Computed values

At the DFT (PBE) level, In5Al2PAs6 (space group Imm2, #44) (remark: doubtful: the gap is so narrow that the bands may be crossed or inverted) shows a calculated smallest direct gap of 0.030 eV.
According to GW (G0W0@PBEsol), CaMg2Bi2 (space group P-3m1, #164) has a calculated smallest direct gap of 1.029 eV.
At the HSE03 level, ordered ScGa0.5Al0.5O3 (space group R3, #146) shows a calculated smallest direct gap of 5.981 eV.
At the hybrid DFT (HSE06) level, hexagonal Na3Sb (space group P63/mmc) shows a calculated smallest direct gap of 1.055 eV. Experiment gives Na3Sb (P63/mmc) a band gap of 1.1 eV (α).
According to GW (G0W0@PBE), B3 AlSb ([001] axis strained uniaxially by +3%) has a calculated smallest direct gap of 2.161 eV. In experiments on unstrained AlSb (F-43m), the smallest direct gap is 2.22 eV.
At the DFT (PBEsol) level, orthorhombic FeSe2 ((010) plane strained biaxially by +2%, remaining dimensions unchanged) shows a calculated smallest direct gap of 0.676 eV.
At the HSE06@PBE level, PbSnO2 (space group R3m) (+1.5% biaxial strain in the (0001) plane) shows a calculated smallest direct gap of 1.978 eV.
At the DFT (PBEsol) level, Cd3MgZn2O6 (space group P31m) (-0.5% uniaxial strain along [11-20]) shows a calculated smallest direct gap of 0.274 eV.
At the hybrid DFT (HSE06) level, KY2CuS4 (space group Cmcm) (+1% biaxial strain in the (001) plane) shows a calculated smallest direct gap of 2.105 eV.
At the HSE06@PBE level, PbAl2ZrO6 (space group P4/mmm, #123) shows a calculated smallest direct gap of 4.077 eV.
According to PBE+D3, zincblende InP has a calculated smallest direct gap of 0.594 eV. Measurements on it find a band gap of 1.34 eV (298 K).
At the HSE06@PBE level, Pb5Ge3O8 (space group Cm, #8) ((010) plane strained biaxially by -1%) shows a calculated smallest direct gap of 1.739 eV.
According to HSE06@PBE, Rb2CaH4 (space group I4/mmm, #139) ((110) plane strained biaxially by -1%) has a calculated smallest direct gap of 4.469 eV.
According to DFT (PBE), BiSb (space group R3m, #160) (remark: doubtful: the gap is so narrow that the bands may be crossed or inverted) has a calculated smallest direct gap of 0.366 eV.
According to GLLB-SC, TaN (space group I4_1md, #109) ((001) plane strained biaxially by +2%, remaining dimensions unchanged) has a calculated smallest direct gap of 1.215 eV.
According to hybrid DFT (HSE06), cubic perovskite BaTiO3 ([001] axis strained uniaxially by +1%) has a calculated smallest direct gap of 3.266 eV. Experimentally, unstrained BaTiO3 (Pm-3m) has a band gap of 3.41 eV (thermal gap from high-temperature equilibrium conductivity (above 600 C), conductivity minimum vs PO2).